DFT results

* TaNbN<sub>2</sub> (Pc, No. 7): PET-OMAD-S (machine-learned potential) lowest optical phonon at the zone centre (negative if imaginary) 151.2 cm⁻¹
* NaAsTe<sub>2</sub> (P4/mbm, No. 127), at 3 GPa: PBEsol calculated band gap 0.00 eV
* Nb<sub>4</sub>AlC<sub>3</sub> MAX phase, -1.5% uniaxial strain along [1-100]: PBEsol density of states within about 0.4 eV of the Fermi level 0.286 states/eV per atom, energy relative to the unstrained cell 3.489 meV/atom, uniaxial stress, positive in tension -5.793 GPa
* KRbY<sub>2</sub>Cd<sub>2</sub>As<sub>4</sub> (Cm, No. 8), +3% biaxial strain in the (001) plane: PBE calculated smallest direct gap 0.655 eV
* AgAu<sub>3</sub>O<sub>2</sub> (R-3m, No. 166), -0.75% biaxial strain in the (0001) plane: PBEsol hole mass (harmonic mean over directions) 0.291 m_e, energy relative to the unstrained cell 0.378 meV/atom, mean in-plane stress, positive in tension -0.518 GPa
* VWC2 (Pmm2): LAK formation energy -0.08 eV/atom
* HfTi4N5 (Immm), at 12 GPa: PBE density of states within about 0.2 eV of the Fermi level 0.393 states/eV per atom
* HfWN<sub>2</sub> (P-6m2, No. 187), +4.5% biaxial strain in the (0001) plane: PBEsol volume 11.1 Å³/atom
* SnSi<sub>4</sub>C<sub>2</sub>Ge<sub>3</sub> (Cm, No. 8), +2% biaxial strain in the (001) plane, other dimensions held: PBEsol density of states within about 0.2 eV of the Fermi level 0.071 states/eV per atom, energy relative to the unstrained cell 10.26 meV/atom, mean in-plane stress, positive in tension 4.521 GPa
* In<sub>5</sub>AlP<sub>5</sub>As (P3m1, No. 156), +2.4% uniaxial strain along [1-100], other dimensions held: GFN1-xTB (tight binding) energy relative to the unstrained cell 4.488 meV/atom, uniaxial stress, positive in tension 2.307 GPa
* Hg<sub>2</sub>SSe (R-3m, No. 166), on the lattice of Pb2SSe: PBE mean distance to the nearest neighbour 3.038 Å, mean distance from the Hg site to its 6 nearest neighbours 3.057 Å
* ZrNiAl-type YPdAl, -3% biaxial strain in the (11-20) plane: PET-OMAD-S (machine-learned potential) energy relative to the unstrained cell 13.88 meV/atom, mean in-plane stress, positive in tension -3.826 GPa
* ZrTa5C6 (P-3m1), -1% biaxial strain in the (0001) plane: PBE lattice constant a 3.160 Å, lattice constant c 15.75 Å, density 13.03 g/cm³, mean distance to the nearest neighbour 2.237 Å, shortest distance from Ta to its first shell of neighbours 2.220 Å, longest distance from Ta to its first shell of neighbours 2.243 Å
* B2 RuAl: revPBE calculated band gap 0.00 eV [lab value: band gap = 0 eV (metallic, no gap)]
* K<sub>2</sub>Sn<sub>2</sub>Se<sub>5</sub> (C2/c, No. 15), +2% biaxial strain in the (010) plane: PBE0@PBE calculated band gap 2.22 eV
* KSc2CuO4 (C2/m), at 8 GPa: PBE volume 12.7 Å³/atom
* orthorhombic tridymite (SiO<sub>2</sub>) (C222<sub>1</sub>, No. 20), -1% biaxial strain in the (001) plane: PBEsol lattice constant a 4.951 Å, lattice constant b 8.786 Å, lattice constant c 8.321 Å, density 2.205 g/cm³, mean distance to the nearest neighbour 1.615 Å, shortest distance from O to its first shell of neighbours 1.610 Å [lab value: SiO2 (C2221): a = 5.034, b = 8.755, c = 8.212 Å (diffraction, on the paper's own axes); unstrained SiO2 (α-tridymite, C2221): density = 2.26 g/cm³ (natural mineral)]
* spinel GeFe<sub>2</sub>O<sub>4</sub>, +2.4% biaxial strain in the (110) plane, other dimensions held: r²SCAN density of states within about 0.4 eV of the Fermi level 0.333 states/eV per atom, spin polarisation near the Fermi level -97.02 %, largest spin moment on one atom 3.647 μB [lab value: GeFe2O4 (Fd-3m): ordered moment = 4.05 μB (for Fe, the largest amplitude of a modulated moment, at 1.8 K, by neutron diffraction, on a powder)]
* TaNb<sub>2</sub>N<sub>3</sub> (Cm, No. 8), +3% biaxial strain in the (001) plane: PBE lattice constant a 7.951 Å, lattice constant b 3.046 Å, lattice constant c 5.795 Å, density 9.916 g/cm³, mean distance to the nearest neighbour 2.206 Å, shortest distance from N to its first shell of neighbours 2.192 Å
* ZrO2 (P42/nmc), -1.2% biaxial strain in the (110) plane: PBE strain normal to the (110) plane 0.488 %
* Cs<sub>3</sub>NbO<sub>8</sub> (I-42m, No. 121): PBE elastic constant C33 30.65 GPa, elastic constant C44 7.95 GPa, Poisson's ratio (Hill average) 0.321, longitudinal speed of sound in a polycrystal 2.967 km/s, transverse speed of sound in a polycrystal 1.522 km/s, elastic Debye temperature 186.7 K
* cubic CsCdCl3 (Pm-3m): PBEsol volume 28.1 Å³/atom [lab value: volume = 28.12 Å³/atom (diffraction)]
* B<sub>2</sub>NP (P3m1, No. 156): HSE06 calculated smallest direct gap 1.824 eV
* Ge<sub>2</sub>SeTe, sheet: rev-vdW-DF2 (remark: doubtful) electron effective mass 0.37 m_e